Simulation summary

With BLYP, we obtain for the (100) surface of LiSc (P4/nmm) (4.8 Å film) a work function Φ of 1.86 eV.

Calculations on the (100) surface of WGeSi (I4mm) (thickness t = 4.9 Å) with DFT-PBEsol yield a work function Φ of 4.87 eV.

With DFT-PBE, we obtain for the (110) surface of calcium hexaboride (Pm$\bar{3}$m) (thickness t = 11.7 Å) a work function Φ of 5.08 eV. Experiment gives CaB6 (Pm-3m) a work function of 2.86 eV (thermionic emitter).

Calculations on the (010) surface of NiFeB$_{2}$ (Amm2) (thickness t = 5.7 Å) with DFT-PBEsol yield a work function Φ of 4.81 eV.

Calculations on the (001) surface of β-SbO2 (C2/c) (14.3 Å film) with DFT-r2SCAN yield a work function Φ of 6.66 eV.

With DFT (LDA), we obtain for the (11-20) surface of Ni2SeS (P-6m2) (5.4 Å film) a work function Φ of 5.13 eV.

Calculations on the (11$\bar{2}$0) surface of PdCo (P$\bar{6}$m2) (thickness t = 7.9 Å) with DFT-PBE yield a work function Φ of 4.42 eV.

Calculations on the (111) surface of fcc cobalt (thickness t = 16.0 Å) with DFT (LDA) yield a work function Φ of 5.40 eV. In experiments on Co (fcc, Fm-3m), the work function is 5 eV.

Calculations on the (010) surface of TiZr$_{3}$N$_{2}$ (Amm2) (thickness t = 15.4 Å) with DFT-PBE yield a work function Φ of 3.35 eV.

With r2SCAN+D3(BJ), we obtain for an isolated sheet of 1T'-molybdenum ditelluride (2-layer slab) a work function Φ of 4.68 eV. Experiment gives MoTe2 (1T' (monoclinic), P21/m) a work function of 4.5 eV (film, UPS).

With DFT (LDA), we obtain for the (110) surface of iridium oxide (P4$_{2}$/mnm) (thickness t = 16.0 Å) a work function Φ of 6.44 eV.

Calculations on the (110) surface of RuFe (P4/mmm) (thickness t = 5.4 Å) with DFT-PBEsol (remark: doubtful) yield a work function Φ of 5.02 eV.

With WC, we obtain for the (110) surface of CoFe$_{2}$Mn$_{2}$ (C2/m) (thickness t = 11.1 Å) a work function Φ of 4.09 eV.

With DFT-PBEsol, we obtain for an isolated sheet of Sn$_{3}$H a work function Φ of 4.51 eV.

Calculations on the (110) surface of LiAg2Cd (Fm-3m) (9.1 Å film) with PBE+D3(BJ) yield a work function Φ of 3.92 eV.

Calculations on the (100) surface of Nb$_{2}$CTe (Imm2) (thickness t = 9.6 Å) with DFT-PBE yield a work function Φ of 4.29 eV.